RhPt₂(0001) (P3̄m1), film 20.4 angstroms in thickness by DFT-PBE => density of states within about 0.2 eV of the Fermi level 1.950 states/eV per atom
chalcopyrite GaCuSe₂(110), film 7.9 angstroms in thickness by DFT (r2SCAN) => mean distance to the nearest neighbour 2.361 Å, distance between the film's outermost nuclei 6.676 Å, shortest distance between two atoms 2.308 Å
AlCoW(0001) (P3₁12), film 10.7 angstroms in thickness by DFT (LDA) => work function 4.8 eV
Al₂Lu₂GeSi (Imm2) by DFT-PBE (remark: doubtful: it includes the strain energy of another functional's geometry) => formation energy -0.5 eV per atom
Nb₂PdS₃Se₃ (Cm), 2D slab, 2-layer-thick film by PBE+D3(BJ) => density of states within about 0.2 eV of the Fermi level 0.177 states/eV per atom
NbTaLiNaO₆ (R3) by DFT-PBE => hole mass (harmonic mean over directions) 2.961 m_e, energy of mixing from NaLiNb2O6 and NaLiTa2O6 in the R3 structure 2.526 meV/atom
SnSi2CGe2 (Imm2) by DFT (LDA) (remark: doubtful: the gap is so narrow that the bands may be crossed or inverted) => calculated smallest direct gap 0.638 eV
fluorite-type CoSi₂ (Fm3̄m) by DFT-PBEsol => volume 12 Å³ per atom; vs measured: volume = 12.87 Å³/atom (diffraction)